r²SCAN run on defect chalcopyrite HgGa2Se4 in I-4, neutral Hg-on-Ga antisite (site 1 of 2), 35-atom cell, from the pure elements finished: formation energy = 2.35 eV
PBEsol run on rhombohedral LiNbF3 in R-3c finished: volume = 11.2 Å³ per atom
PBEsol run on tetragonal MgF2, oxygen at the fluorine position (O_F), site fraction 1/16 finished: lattice constant a = 4.655 Å, lattice constant c = 3.066 Å, mean distance from the doped site to its 3 nearest neighbours = 2.037 Å, change in volume per atom = 0.818 %
HSE06@PBE run on tungstenite (WS2) in P63/mmc finished: theoretical smallest direct gap = 2.264 eV; vs measured: smallest direct gap 1.97 eV (spectroscopic ellipsometry)
PBE run on CuInO2 in P3m1 finished: volume = 14.4 Å³ per atom; vs measured: CuInO2 (R-3m): volume 13.60 Å³/atom (diffraction)
PW91 run on rhombohedral InGaNSb(11-20) slab in R3m, t_film = 3.9 Å finished: surface energy = 0.26 J/m²
MACE-MPA-0 (machine-learned potential) run on trigonal TaNbCN in P3m1 (remark: without LO-TO splitting) finished: highest zone-center phonon = 481 cm⁻¹
PW91 run on orthorhombic Cr2PAs(100) slab in Pmn21, t_film = 9.3 Å (remark: doubtful) finished: density of states within about 0.2 eV of the Fermi level = 0.984 states/eV per atom
vdW-DF-cx run on HfZrSnS6 in P3m1 finished: theoretical widest gap near the Fermi level = 0.700 eV, theoretical gap between filled and empty levels = 0.700 eV
r²SCAN run on B1 NaI, tellurium at the iodine position (Te_I), 25% Te doping finished: net spin moment of the cell = 1 μB, largest spin moment on one atom = 0.337 μB
MACE-MPA-0 (machine-learned potential) run on orthorhombic TiNbO4(010) slab in Cmmm, t_film = 10.0 Å finished: surface energy = 0.54 J/m²
r²SCAN run on TiTaSiGe in Pmmn, (100) surface, 5.4 Å film finished: density of states within about 0.2 eV of the Fermi level = 0.745 states/eV per atom